V2GaC in P63/mmc, #194, (10-10) facet, 12.6 Å film by r²SCAN → work function 4.01 eV
PbCd3Se2Te2 in Cm, As substituting for Te (next to 4 Cd), 1 in 8 by r²SCAN (remark: doubtful) → total spin moment m_s of the cell 0.333 μ_B, highest spin magnetic moment among all atomic sites 0.032 μ_B
Pb2SnS2Se in Pm by HLE17 → theoretical widest band gap in the vicinity of the Fermi level 0.861 eV, theoretical electronic gap between occupied and empty levels 0.861 eV
Ir3Si in I4/mcm, (101) surface, 8.7 Å film by r2SCAN+SOC (remark: doubtful: it includes the strain energy of another functional's geometry) → surface energy per unit area 2.39 J/m²
CaSb2O4 in C2/m, #12 by r²SCAN (remark: doubtful: it relaxed to a cell whose proportions differ from the given one's by over 8%) → compression modulus 29 GPa
SrCo2Al9 in P6/mmm, #191, Zn at the Co position, 1 in 4 by AM05 (remark: doubtful: it includes the strain energy of another functional's geometry) → substitutional energy 2.98 eV
Nb14WZn in P4/mmm, #123 by HSE → mean density of states in a window of roughly ±0.4 eV centred on E_F 0.861 states/eV per atom
AuGa2 in Fm-3m, (111) surface, 14.0 Å film by PET-MAD-S 1.6 (machine-learned potential) → surface energy per unit area 0.75 J/m²
chalcopyrite ZnGeP2, Re at the Ge position, 1 in 8 by HSE (remark: doubtful) → theoretical widest band gap in the vicinity of the Fermi level 0.447 eV; vs expt.: undoped ZnGeP2 (I-42d): band gap = 2.0 eV (single crystal, absorption edge and electroreflectance)
CrB-type NbB in Cmcm by HSE → mean density of states in a window of roughly ±0.4 eV centred on E_F 0.200 states/eV per atom
MgLaCu2 in P63/mmc, #194, (10-10) facet, 11.9 Å film by SevenNet-0 (machine-learned potential) → surface energy per unit area 1.01 J/m²
Ga7AsSb6 in Imm2, #44, neutral Ga monovacancy (site 1 of 4), 28-atom cell by HSE → theoretical widest band gap in the vicinity of the Fermi level 0.428 eV, theoretical electronic gap between occupied and empty levels 0.000 eV
Hf2S in P63/mmc, #194, vanadium at the Hf position, 1 in 16 by HSE12s → mean density of states in a window of roughly ±0.4 eV centred on E_F 0.258 states/eV per atom, spin polarization P close to the Fermi level 2.35 %, total spin moment m_s of the cell 2.717 μ_B, highest spin magnetic moment among all atomic sites 2.441 μ_B
Sc5S2 in C2/c, (001) surface, 6.2 Å film by r²SCAN → mean density of states in a window of roughly ±0.2 eV centred on E_F 1.235 states/eV per atom
Co2Ni2IrAl5 in C2/m, #12 by r²SCAN → mean density of states in a window of roughly ±0.4 eV centred on E_F 0.459 states/eV per atom, formation energy referenced to the C2/m phases of Co2Ni3Al5 and Co2Ir3Al5 4.126 meV atom⁻¹
PtAuSn4 in P4/mmm, #123 by PET-MAD-S 1.6 (machine-learned potential) → VRH shear modulus G 14.22 GPa, modulus of elasticity (Hill average) 40.20 GPa, elastic stiffness constant C11 98.48 GPa, elastic stiffness constant C12 75.40 GPa, elastic stiffness constant C13 59.43 GPa, elastic stiffness constant C33 112.2 GPa
Hf2Ta3 in C2/m, #12, (0 0 1) facet, 11.6 Å film by PET-OMat-S (machine-learned potential) → surface energy per unit area 1.96 J/m²
Hf2TiN2O3 in Amm2, #38, neutral Hf-on-Ti antisite defect, 48-atom cell, from the pure elements by r2SCAN+rVV10 → defect formation enthalpy ΔH_f -1.07 eV
Fe3Ni in R-3m, #166, (0001) facet, 4.0 Å film by HISS (remark: doubtful: it includes the strain energy of another functional's geometry) → surface energy per unit area 1.98 J/m²
Mg2Rh2Si in P4/mbm, #127, (1 0 0) facet, 12.1 Å film by OFR2 → mean density of states in a window of roughly ±0.2 eV centred on E_F 0.562 states/eV per atom
Pt4Ni3PdAu4Ga4 in I4mm by GGA-PBEsol → compression modulus 198 GPa
GaAl4AsSb4 in R3m by HSE → theoretical bandgap energy 0.41 eV
Ti3Ru2Fe in P4/mmm by SevenNet-0 (machine-learned potential) → elastic stiffness constant C44 29.90 GPa, VRH Poisson's ratio 0.412
Sr2AuBiO6 in C2/m, #12, neutral Au monovacancy, 50-atom cell, from the pure elements by HSE → defect formation enthalpy ΔH_f 5.50 eV